HSE06+D3(BJ) predicts that an ultrathin sheet of TiS₂ (C2/m, no. 12) (1 monolayer) (remark: doubtful: this k-mesh is coarse for a metal) has an EA of 5.5 eV.
HSE06 hybrid DFT gives a V(S)× center in a sheet of WSTe (36-atom host supercell) an EA of 3.9 eV.
HSE12 predicts that the (101) facet of Sr₂SbBr (I4₁/amd, no. 141) (d_slab = 17.5 Å) has an EA of 1.4 eV.
HSE06 hybrid DFT gives the (010) facet of InAl₂P₂As (Cm, no. 8) (d_slab = 4.0 Å) an EA of 3.4 eV.
TASK gives a slab model of the (010) surface of Cd₄ZnS₅ (approx. thickness: 10 Å, orientation: {110} (parent cubic basis), substitution: Se for outermost S) an EA of 3.2 eV.
r2SCAN meta-GGA gives the (010) surface of Hg3S2Te (Cc) (6.5 Å film) an EA of 4.3 eV.
GGA-PBEsol predicts that the (010) facet of InGaAl₂P₂Sb₂ (Cm, no. 8) (d_slab = 6.2 Å) has an EA of 4.5 eV.
r2SCAN meta-GGA gives the (001) facet of Na₂TiO₃ (C2/c, no. 15) (d_slab = 7.5 Å) an EA of 1.4 eV.
r2SCAN meta-GGA predicts that the (010) facet of Rb₂CdSbH (P2₁/m, no. 11) (d_slab = 4.7 Å) has an EA of 1.2 eV.
BEEF-vdW predicts that the (111) facet of Mg₂C (Fm3̄m, no. 225) (d_slab = 15.7 Å) has an EA of 2.6 eV.
GGA-PBEsol predicts that the (110) surface of Sr4PbS5 (I4/m) (13.3 Å film) has an EA of 1.7 eV.
rev-vdW-DF2 predicts that an ultrathin sheet of ZrSnS₄ (Pmn2₁, no. 31) (thickness of 2 layers) has an EA of 6.5 eV.
r2SCAN meta-GGA predicts that the (100) facet of SnGeSi₄ (I4̄m2, no. 119) (slab thickness 8.0 Å, H-passivated) has an EA of 3.5 eV.
r2SCAN meta-GGA gives the (001) facet of Sr₅Se₄Te (I4/m, no. 87) (d_slab = 6.3 Å) an EA of 1.9 eV.
r2SCAN meta-GGA predicts that the (010) surface of CdZnS2 (Cm) (9.8 Å film) has an EA of 3.9 eV.
PBEsol+D3 gives the (001) facet of Sr₃GeO (Pnma, no. 62) (d_slab = 7.1 Å) an EA of 0.3 eV.
r2SCAN+rVV10 predicts that an ultrathin sheet of MnS₂O₆F₂ (P3̄, no. 147) (thickness of 3 layers) has an EA of 2.3 eV.
sX-LDA predicts that the (010) facet of KSnH (P2₁/m, no. 11) (d_slab = 6.9 Å) has an EA of 1.8 eV.
HSE06 hybrid DFT gives the (100) facet of SnS (I4/m, no. 87) (d_slab = 11.1 Å) an EA of 3.6 eV. In the lab, SnS (orthorhombic (GeS-type, Pnma)) shows an electron affinity of 3.78 eV ((100) face, photoemission plus optical absorption).
HSE06 hybrid DFT gives the (101) facet of Tl₂PtCl₄Br₂ (I4/mmm, no. 139) (d_slab = 22.8 Å) an EA of 4.8 eV.
HSE06 hybrid DFT predicts that the (110) facet of LiPF₆ (Fm3̄m, no. 225) (d_slab = 12.9 Å) has an EA of 1.5 eV.
HISS gives the (010) surface of Mg2GeSiO6 (P21/c) (10.1 Å film) an EA of 2.6 eV.
r2SCAN meta-GGA predicts that the (11-20) surface of CdHg3Te4 (R3m) (6.9 Å film) has an EA of 4.0 eV.
GGA-PBEsol predicts that a Sn(Si) center in a sheet of SiTe₂ (1 of 8 replaced) has an EA of 4.1 eV.
HSE06 hybrid DFT gives a slab model of the (101̄0) surface of GaF₃ (t ≈ 7 Å, outermost F atoms replaced with Cl) an EA of 4.0 eV.
HSEsol predicts that the (100) surface of SiGe (Fmmm) (13.7 Å film, hydrogen-capped) has an EA of 3.6 eV.
HSE12s predicts that the (100) surface of GdAlO3 perovskite (Pnma) (8.0 Å film) has an EA of 2.4 eV.
HLE16 predicts that the (010) facet of CuPbAsO₄ (P1̄, no. 2) (d_slab = 11.4 Å) has an EA of 4.2 eV.
r2SCAN+D3(BJ) predicts that an ultrathin sheet of In₂Ga₄Te₃Se₃ (Cm, no. 8) (thickness of 2 layers) (remark: doubtful) has an EA of 4.0 eV.
r2SCAN meta-GGA gives the (110) facet of Ac₂Cu₂O₅ (C2/m, no. 12) (d_slab = 7.8 Å) an EA of 2.6 eV.
r2SCAN meta-GGA gives the (010) facet of Ga₂Ti₂O₇ (P2₁/c, no. 14) (d_slab = 9.8 Å) an EA of 4.5 eV.
HISS+SOC predicts that a slab model of the (001) surface of Sr₂NF (approximately 13 Å thick) has an EA of 1.1 eV.